When Mn2ZrTiO6 (R3) (uniaxially strained by +1.5% along [1-100]) is calculated with LDA+U, the largest spin moment on one atom is 4.533 μB. We ran GGA-PBEsol on InSc2BN4 (Cm) ((010) biaxial strain, ε = -0.75%) and found that its volume is 12.3 Å³/atom. Experimentally, CdTe (F-43m) has a volume of 34.01 Å³/atom (diffraction). We ran PET-MAD-S 1.6 (machine-learned potential) on rocksalt CdTe (Fm-3m) and found that its volume is 28.2 Å³/atom. We ran PET-MAD-S 1.6 (machine-learned potential) on ScGaAl2N4 (Cm) (uniaxially strained by -4.5% along [010]) and found that its energy relative to the unstrained cell is 21.32 meV/atom and its uniaxial stress, positive in tension is -13.46 GPa. When SnGe3O8 (P3m1) is calculated with GGA-PBE, the formation energy is -1.41 eV/atom. We ran vdW-DF-cx on Hf3Ti3N4 (R32) (at a pressure of 16 GPa) and found that its density of states within about 0.2 eV of the Fermi level is 0.380 states/eV per atom. We ran EAM (force field) on tetra-auricupride (AuCu) ((001) biaxial strain, ε = -0.5%) and found that its energy relative to the unstrained cell is 0.295 meV/atom and its mean in-plane stress, positive in tension is -0.666 GPa. Measurements on unstrained CrSi2 (P6222) find a smallest direct gap of 0.67 eV (optical absorption). We ran GW (G₀W₀@PBE) on CrSi2 (P6422) (uniaxially strained by +2.4% along [0001]) and found that its computed smallest direct gap is 0.793 eV. We ran PBE+U on Li4Ni3O3F4 (I4/mmm) and found that its lattice constant a is 2.939 Å and its lattice constant c is 28.86 Å. We ran GGA-PBEsol on KNaGa2O4 (P-1) and found that its energy relative to the C2/m order is 2.470 meV/atom. We ran GGA-PBE on Ba2ZrTiO6 (Fm-3m) and found that its volume is 14.0 Å³/atom. We ran r²SCAN on an ultrathin sheet of ZrS2 (at the lattice parameters of ZrSe2) and found that its electron affinity is 5.08 eV.